{"compound": "tetragonal Lu₃Ru₂Al", "space_group": "P4/mmm, No. 123", "method": "PBEsol+DMFT", "calculated band gap [eV]": 0.00}
{"compound": "AlF2Br", "space_group": "C2/m", "method": "TPSSh", "calculated band gap [eV]": 5.57}
{"compound": "α-Bi₂Se₃", "system": "uniaxial [11̄00] strain of +3%", "method": "r²SCAN+D3(BJ)", "calculated band gap [eV]": 0.50, "experimental value": "unstrained Bi2Se3 (R-3m): band gap 0.3 eV (298 K)"}
{"compound": "orthorhombic As₃InS₆", "space_group": "Cmc2₁, No. 36", "method": "PBEsol", "calculated band gap [eV]": 0.87}
{"compound": "tetragonal Sr₄SbAsBr₂", "space_group": "I4̄m2, No. 119", "method": "r²SCAN0", "calculated band gap [eV]": 2.59}
{"compound": "triclinic CaLa₃Pt₂Si₂", "space_group": "P1, No. 1", "method": "r²SCAN+rVV10", "calculated band gap [eV]": 0.00}
{"compound": "orthorhombic GaAlTe₃", "space_group": "Cmc2₁, No. 36", "method": "HSE06+D3(BJ)", "calculated band gap [eV]": 1.40}
{"compound": "trigonal Ge₂Ga₂Te₅", "space_group": "P3̄m1, No. 164", "system": "(0001) biaxial strain, ε = +1%", "method": "r2SCAN", "calculated band gap [eV]": 0.00}
{"compound": "cubic CoPtPdCu", "space_group": "F4̄3m, No. 216", "method": "HSE06", "calculated band gap [eV]": 0.00}
{"compound": "rhombohedral SnGe₁₁Si₂", "space_group": "R3m, No. 160", "system": "external pressure of 2 GPa", "method": "HSE06", "calculated band gap [eV]": 0.49}
{"compound": "AuS2Cl", "space_group": "C2221", "system": "-1% uniaxial strain along [100]", "method": "DD-r²SCANH", "remark": "doubtful: the k-points may have missed a band edge, or a crossing of bands", "calculated band gap [eV]": 1.94}
{"compound": "PuIn2", "space_group": "Cmmm", "method": "HSEsol", "remark": "not the ground state", "calculated band gap [eV]": 0.00}
{"compound": "monoclinic CaGe₄O₉", "space_group": "C2, No. 5", "system": "(010) biaxial strain, ε = -0.5%", "method": "HSE06", "calculated band gap [eV]": 5.17}
{"compound": "TaRuNi4", "space_group": "F-43m", "method": "HSE06", "calculated band gap [eV]": 0.00}
{"compound": "cubic Y₃Si", "space_group": "Pm3̄m, No. 221", "method": "HSE06", "calculated band gap [eV]": 0.00}
{"compound": "trigonal NbPt₄Se₈Te₂", "space_group": "P3m1, No. 156", "system": "(0001) biaxial strain, ε = +2.4%", "method": "LDA", "calculated band gap [eV]": 0.00}
{"compound": "hexagonal Ca₃N₂", "space_group": "P6₃/mmc, No. 194", "method": "r2SCAN", "calculated band gap [eV]": 1.06, "experimental value": "Ca3N2 (α, anti-bixbyite, Ia-3): band gap 1.55 eV"}
{"compound": "cubic CsPbCl₃", "space_group": "Pm3̄m, No. 221", "system": "uniaxial [110] strain of +3%", "method": "LDA", "calculated band gap [eV]": 1.80}
{"compound": "rhombohedral KNbO₃", "method": "HSE06", "calculated band gap [eV]": 3.89}
{"compound": "tetragonal BaEuCu₂Se₂F₂", "space_group": "P4mm, No. 99", "system": "(001) biaxial strain, ε = -1%", "method": "HSE06", "calculated band gap [eV]": 2.01}
{"compound": "trigonal ordered Sn₀.₇₅Si₀.₇₅Ge₀.₅C", "space_group": "P3m1, No. 156", "system": "external pressure of 3 GPa", "method": "HSE06", "calculated band gap [eV]": 0.00}
{"compound": "rock-salt ScN", "space_group": "Fm-3m", "system": "+1.5% biaxial strain in the (110) plane", "method": "r2SCAN", "calculated band gap [eV]": 0.28, "experimental value": "unstrained ScN (rock salt, Fm-3m): band gap 1.2 eV (ARPES)"}
{"compound": "cubic CaPbSn₂O₆", "space_group": "Fm3̄m, No. 225", "method": "LDA", "calculated band gap [eV]": 1.44}
{"compound": "Mg3Zn3S2Se4", "space_group": "Cm", "method": "HSEsol", "calculated band gap [eV]": 2.90}